{"compound": "Rb2Ba2BiSb", "space_group": "P-4m2", "method": "DFT-PBEsol", "volume [Å3/atom]": 48.4}
{"compound": "TeSe2", "space_group": "C2", "method": "optPBE-vdW", "remark": "doubtful: it relaxed to a cell whose proportions differ from the given one's by over 8%", "lowest optical phonon frequency at Γ (imaginary shown as negative) [cm-1]": 99.07}
{"compound": "Ni4InGe3", "space_group": "Im-3m", "method": "hybrid DFT (HSE06)", "density of states within about 0.2 eV of the Fermi energy [states/eV per atom]": 0.314, "Voigt–Reuss–Hill shear modulus [GPa]": 18.20, "VRH Young's modulus [GPa]": 52.39, "C11 [GPa]": 174.2, "C12 [GPa]": 129.5, "C44 [GPa]": 15.86}
{"compound": "LaPtNAs", "space_group": "P4/nmm", "method": "BEEF-vdW", "volume [Å3/atom]": 18.7}
{"compound": "MgVO2", "space_group": "C2/m", "system": "+2% uniaxial strain along [100]", "method": "PBEsol+DMFT", "largest lasting magnetic moment of any d shell in the paramagnetic regime [μB]": 2.891, "instantaneous d-shell moment (maximum over sites) [μB]": 2.969}
{"compound": "Zr3Ti3Ge2As", "space_group": "P-62m", "system": "+2% equibiaxial strain in (0001)", "method": "hybrid DFT (HSE06)", "calculated VBM–CBM gap [eV]": 0.00}
{"compound": "Rh7Pt", "space_group": "Fm-3m", "method": "GFN1-xTB (tight binding)", "volume [Å3/atom]": 14.7}
{"compound": "ordered ZnSn0.25Ge0.75N2", "space_group": "P1", "method": "DFT-PBEsol", "bulk modulus B_0 [GPa]": 170}
{"compound": "Hf2SnS3Se3", "space_group": "P3m1", "system": "-1.5% equibiaxial strain in (0001)", "method": "rVV10", "remark": "doubtful: the gap is so narrow that the bands may be crossed or inverted", "calculated VBM–CBM gap [eV]": 0.04}
{"compound": "Cu4Ni2Sn3Sb3", "space_group": "R32", "system": "under biaxial strain of +3% in the (11-20) plane, other dimensions fixed", "method": "HISS", "density of states within about 0.4 eV of the Fermi energy [states/eV per atom]": 0.327, "energy difference ΔE with respect to the unstrained lattice [meV atom⁻¹]": 19.53, "mean in-plane normal stress in the tension-positive convention [GPa]": 5.287}
{"compound": "Nb2MoPt", "space_group": "Fm-3m", "method": "WC", "density of states within about 0.2 eV of the Fermi energy [states/eV per atom]": 1.250, "avg. Fermi velocity v_F [10⁵ m/s]": 3.395}
{"compound": "Ta3Rh5", "space_group": "Cmmm", "method": "DFT-PBEsol", "Debye temperature Θ_D from the average sound velocity [K]": 357.0}
{"compound": "GaAl3As3Sb", "space_group": "R3m", "method": "r2SCAN-L", "conduction-band effective mass [m_0]": 0.14}
{"compound": "Ni2AuIn3", "space_group": "Cmmm", "method": "r2SCAN+rVV10", "volume [Å3/atom]": 18.4}
{"compound": "In4PNSb2", "space_group": "Amm2", "method": "DFT (r2SCAN)", "cell length a [angstrom]": 4.180, "lattice constant b [angstrom]": 8.479, "c lattice constant [angstrom]": 12.21, "mass per unit volume [g/cm³]": 5.739, "average nearest-neighbor distance [angstrom]": 2.452}
{"compound": "LiBeSb", "space_group": "P63mc", "method": "DFT-PBEsol", "formation enthalpy [eV atom⁻¹]": -0.27}
{"compound": "TaNi2Cu", "space_group": "I4/mmm", "system": "fixed HfNi2Cu cell", "method": "DFT (r2SCAN)", "calculated VBM–CBM gap [eV]": 0.00}
{"compound": "Al6P2As3Sb", "space_group": "P-4m2", "method": "hybrid DFT (HSE06)", "calculated VBM–CBM gap [eV]": 1.57}
{"compound": "TlSe-type InGaTe2", "space_group": "I4/mcm", "system": "at 4 GPa", "method": "hybrid DFT (HSE06)", "calculated VBM–CBM gap [eV]": 0.00}
{"compound": "MgNi3Sc4", "space_group": "Im-3m", "method": "DFT-PBEsol", "longitudinal wave speed c_L in a polycrystal [km s⁻¹]": 5.833, "v_t (polycrystal) [km s⁻¹]": 3.239, "Debye temperature Θ_D from the average sound velocity [K]": 421.4}
{"compound": "Ba2OTe", "space_group": "P4/nmm", "system": "shear strain of +1.5% between the [001] and [100] directions", "method": "hybrid DFT (HSE06)", "calculated VBM–CBM gap [eV]": 2.64, "expt.": "Ba2OTe (P4/nmm): optical gap = 2.93 eV (for light polarised perpendicular to c, at an unstated temperature, by optical absorption, on a thin flake of a single crystal)"}
{"compound": "MgZr2Rh", "space_group": "P4mm", "method": "optB88-vdW", "volume [Å3/atom]": 19.7}
{"compound": "ordered Cd0.5Zn0.5Te", "space_group": "Pmm2", "system": "under biaxial strain of +2% in the (001) plane, other dimensions fixed", "method": "DFT-PBEsol", "remark": "without LO-TO splitting", "highest-frequency Γ mode without LO–TO splitting [cm-1]": 178}
{"compound": "ordered Ba0.5Sr0.5Mg2", "space_group": "F-43m", "method": "DFT (r2SCAN)", "density of states within about 0.2 eV of the Fermi energy [states/eV per atom]": 0.854}
{"compound": "wurtzite BeO", "space_group": "P63mc", "system": "-2% equibiaxial strain in (10-10)", "method": "DFT (r2SCAN)", "energy difference ΔE with respect to the unstrained lattice [meV atom⁻¹]": 9.550, "mean in-plane normal stress in the tension-positive convention [GPa]": -10.91}
{"compound": "Ta2HfW3", "space_group": "Cmmm", "method": "r2SCAN+D3(BJ)-ATM", "volume [Å3/atom]": 17.1}
{"compound": "Y2Zr4Pt5Rh", "space_group": "I4/mmm", "method": "PBEsol+DMFT", "largest lasting magnetic moment of any d shell in the paramagnetic regime [μB]": 0.072, "instantaneous d-shell moment (maximum over sites) [μB]": 1.232, "quasiparticle mass enhancement": 1.012}
{"compound": "Ca2Pt3Sn", "space_group": "R-3m", "method": "DFT (r2SCAN)", "intrinsic resistivity at 300 K [μΩ·cm]": 16.8}
{"compound": "V4GaGe", "space_group": "P4/mmm", "method": "DFT (r2SCAN)", "density of states within about 0.2 eV of the Fermi energy [states/eV per atom]": 0.713}
{"compound": "CoCu2In2", "space_group": "P3m1", "system": "under 8 GPa pressure", "method": "DFT (r2SCAN)", "remark": "doubtful; without LO-TO splitting", "highest-frequency Γ mode without LO–TO splitting [cm-1]": 239}
{"compound": "FeSbO4", "space_group": "Cmmm", "method": "PBEsol+U+SOC", "largest on-site spin moment [μB]": 4.409, "max. abs. orbital moment on a single atom [μB]": 0.015}
{"compound": "ordered In0.4Ga0.2Al0.4Sb", "space_group": "R3m", "method": "GAM", "Voigt–Reuss–Hill shear modulus [GPa]": 23.58, "VRH Young's modulus [GPa]": 58.33, "C11 [GPa]": 71.78, "C12 [GPa]": 21.44, "C13 [GPa]": 17.03, "C33 [GPa]": 77.90}